First-principles data

Pt$_2$AsTe [P$\bar{6}$m2] by MACE-MPA-0 (machine-learned potential) => atomic volume 20.4 Å^3/atom
palladium zinc phosphide Pd$_5$ZnP [P4/mmm] by r²SCAN+D3(BJ)-ATM => atomic volume 14.6 Å^3/atom
Ca$_2$AuNi$_2$ intermetallic [Immm] by DFT (PBEsol) => B$_0$ 80 GPa
CoNiCuSn$_2$ intermetallic [P3m1], (11$\bar{2}$0) in-plane biaxial strain of +1% by CHGNet 0.3.0 (machine-learned potential) => frequency of the lowest Γ-point optical mode (negative values denote imaginary frequencies) 68.26 cm^-1
zirconium germanide ZrGe [F$\bar{4}$3m] by WC (remark: doubtful: it includes the strain energy of another functional's geometry) => energy relative to the Fm$\bar{3}$m phase 1090 meV/atom
wurtzite GaN [P6$_3$mc], shear strain of +1.5% between the [0001] and [1$\bar{1}$00] directions by SCAN => computed lowest direct band-gap energy E$_{dir}$ 2.361 eV [measured: unstrained GaN (wurtzite, P63mc): band gap 3.5 eV]
BaGa4Si3 [P4/mmm] by r2SCAN meta-GGA => ρ$_{calc}$ 5.093 g cm⁻³, ⟨d$_{NN}$⟩ 2.636 Å, a-axis lattice constant 4.775 Å, unit cell dimension c 7.157 Å, average distance from the Si site to its first coordination shell 2.640 Å
BaPtH4 [Immm, orthorhombic] by r2SCAN meta-GGA => ⟨d$_{NN}$⟩ 1.839 Å, a-axis lattice constant 4.560 Å, length of lattice vector b 5.033 Å, unit cell dimension c 7.415 Å, mean Ba-site bond distance (CN = 12) 2.861 Å
CsCaN3O6 [R3] by r²SCAN0+SOC => computed lowest direct band-gap energy E$_{dir}$ 5.892 eV
mercury zinc cadmium selenide HgZnCdSe$_3$ [Cc], uniaxially strained by +2% along [010] by Stillinger-Weber (force field) (remark: without LO-TO splitting) => top zone-centre optical mode 308 cm^-1
α-quartz SiO$_2$ [P3$_2$21] by MS2 => computed lowest direct band-gap energy E$_{dir}$ 6.620 eV [measured: SiO2 (P42/mnm): optical gap 8.75 eV (single crystal, 290 K, optical absorption threshold)]
strontium titanium tin oxide Sr$_2$TiSnO$_6$ [C2/m] by DD-r²SCANH => computed lowest direct band-gap energy E$_{dir}$ 5.659 eV